Calculated properties

Q: What does DFT-PBE give for ordered W0.25Mo0.75N in P3m1 (ordered P3m1 structure with 12% unlike-atom pairs) (remark: doubtful: it includes the strain energy of another functional's geometry)?
A: The total-energy difference E − E(ordered P-3m1) is -23.21 meV/atom.

Task: estimate the DFT-PBEsol result for GaScO3 in Cm (+1.8% [001]/[010] shear strain).
Answer: mean nearest-neighbor separation 1.941 angstrom, shortest O–X distance (X in the first shell) 1.862 angstrom and maximum first-shell O–neighbour separation r_max 2.161 angstrom

Task: estimate the PET-MAD-S 1.6 (machine-learned potential) result for ZrO2 in P42/nmc (-2.25% uniaxial strain along [110]).
Answer: E_strain 7.410 meV/atom and uniaxial stress (tension positive) -9.367 GPa

Task: estimate the DFT-PBE result for SrSnS3 in R3m.
Answer: a-axis lattice constant 4.074 angstrom, length of lattice vector c 25.75 angstrom, mass density 4.071 g cm⁻³, mean nearest-neighbor separation 2.764 angstrom, shortest Sn–X distance (X in the first shell) 2.660 angstrom and maximum first-shell Sn–neighbour separation r_max 2.864 angstrom

Task: estimate the RPBE result for Re2MoO9 in P4/mmm.
Answer: ΔE_f -1.75 eV/atom

Q: What does DFT-PBEsol give for hafnia (HfO2) in P3121?
A: The a-axis lattice constant is 6.128 angstrom, the length of lattice vector c is 6.728 angstrom, the mass density is 4.793 g cm⁻³, the mean nearest-neighbor separation is 1.936 angstrom, the shortest O–X distance (X in the first shell) is 1.936 angstrom and the maximum first-shell O–neighbour separation r_max is 1.936 angstrom.
In the lab, HfO2 (phase not stated) shows a density of 10.1 g/cm³.

Task: estimate the DFT-r2SCAN result for ordered AlP0.25As0.5Sb0.25 in R3m (+1% [0001] uniaxial strain, lateral dimensions fixed).
Answer: E_strain 1.102 meV/atom and uniaxial stress (tension positive) 1.468 GPa

Q: What does DFT-PBEsol give for AgCu2Al3 in P2/m (+1.5% [100]/[010] shear strain)?
A: The DOS near E_F (about ±0.2 eV) is 0.314 states/eV per atom and the E_strain is 0.323 meV/atom.

Task: estimate the DFT-PBEsol result for InGaAlAs3 in Imm2.
Answer: a-axis lattice constant 4.104 angstrom, b 4.111 angstrom, length of lattice vector c 17.44 angstrom, mass density 4.926 g cm⁻³ and mean nearest-neighbor separation 2.492 angstrom

Q: What does PW91 give for Cd3PBi in Cmme (P = 2 GPa) (remark: doubtful)?
A: The DOS near E_F (about ±0.2 eV) is 0.318 states/eV per atom.

Task: estimate the DFT-PBEsol result for half-Heusler hafnium nickel tin.
Answer: average volume per atom 18.4 A^3/atom
Experiment gives it a volume of 18.77 Å³/atom (diffraction).

Task: estimate the DFT-PBEsol result for digallium triselenide (Ga2Se3) in R-3c.
Answer: a-axis lattice constant 6.484 angstrom, length of lattice vector c 17.53 angstrom, mass density 5.877 g cm⁻³, mean nearest-neighbor separation 2.526 angstrom, shortest Ga–X distance (X in the first shell) 2.526 angstrom and maximum first-shell Ga–neighbour separation r_max 2.669 angstrom